Within r2SCAN+U, chromium(II,III) oxide in #71 is found to have a largest atomic moment of 2.69 μB, a magnetisation of 0.00 T, a size of the spin polarisation at Fermi level of 0.0 % and a lead of parallel spins over the best other order of -40.6 meV per magnetic atom.
Within DFT-r2SCAN, HfFe2N3 in #160 is found to have a largest atomic moment of 3.33 μB, a magnetisation of 0.00 T and a lead of parallel spins over the best other order of -355 meV per magnetic atom.
Sc2FeKS5 in #156 was studied in DFT-r2SCAN, where its largest atomic moment equals 3.33 μB, its magnetisation equals 0.00 T and its lead of parallel spins over the best other order equals -403.8 meV per magnetic atom.
WVSr2O6 in #87 was studied in DFT-r2SCAN, where its largest atomic moment equals 1.72 μB, its magnetisation equals 0.00 T, its size of the spin polarisation at Fermi level equals 0.0 % and its lead of parallel spins over the best other order equals -171 meV per magnetic atom.
Ba3Zr2Os2O12 in P-4m2 was studied in DFT-r2SCAN, where its largest atomic moment equals 1.25 μB, its magnetisation equals 0.00 T and its lead of parallel spins over the best other order equals -120 meV per magnetic atom.
Within r2SCAN+U, VTaSr2O6 in #12 is found to have a largest atomic moment of 1.48 μB, a magnetisation of 0.00 T and a lead of parallel spins over the best other order of -9 meV per magnetic atom.
Within DFT-PBE, TaMnO4 in #7 is found to have a largest atomic moment of 3.10 μB, a magnetisation of 0.00 T and a lead of parallel spins over the best other order of -27 meV per magnetic atom.
Within DFT-PBE, KMn3O6 in Cmcm is found to have a largest atomic moment of 3.17 μB and a magnetisation of 0.80 T.
Within DFT-r2SCAN, Mn3Sb2Te in #63 is found to have a largest atomic moment of 4.14 μB, a magnetisation of 1.05 T, a size of the spin polarisation at Fermi level of 10 % and a lead of parallel spins over the best other order of 45 meV per magnetic atom.
Within DFT-r2SCAN, ZrFe4N5 in #160 is found to have a largest atomic moment of 3.36 μB and a magnetisation of 0.00 T.
Within r2SCAN+U, V3O5 in P-1 is found to have a largest atomic moment of 1.53 μB, a magnetisation of 0.71 T and a lead of parallel spins over the best other order of 8 meV per magnetic atom. Measurements on V3O5 (P2/c) find an ordered moment of 1.28 μB (for V, the largest among four V sites, at 1.5 K, by neutron diffraction, on a powder).
tricobalt phosphide in #82 was studied in DFT-r2SCAN, where its largest atomic moment equals 1.81 μB, its magnetisation equals 1.03 T, its size of the spin polarisation at Fermi level equals 51 % and its lead of parallel spins over the best other order equals 43 meV per magnetic atom.
MnHfAs in #129 was studied in DFT-r2SCAN, where its largest atomic moment equals 2.57 μB, its magnetisation equals 0.59 T, its size of the spin polarisation at Fermi level equals 5 % and its lead of parallel spins over the best other order equals 35 meV per magnetic atom.
CuSr2O2F2 in #139 was studied in DFT-r2SCAN, where its largest atomic moment equals 0.47 μB, its magnetisation equals 0.00 T and its lead of parallel spins over the best other order equals -33 meV per magnetic atom.
Zn2Ru3La in #191 was studied in DFT-r2SCAN, where its largest atomic moment equals 0.98 μB, its magnetisation equals 0.00 T, its size of the spin polarisation at Fermi level equals 0.0 % and its lead of parallel spins over the best other order equals -4.7 meV per magnetic atom.
UIr2 in Fd-3m was studied in DFT-PBE, where its largest atomic moment equals 1.41 μB, its magnetisation equals 0.00 T, its size of the spin polarisation at Fermi level equals 0.0 % and its lead of parallel spins over the best other order equals -1 meV per magnetic atom.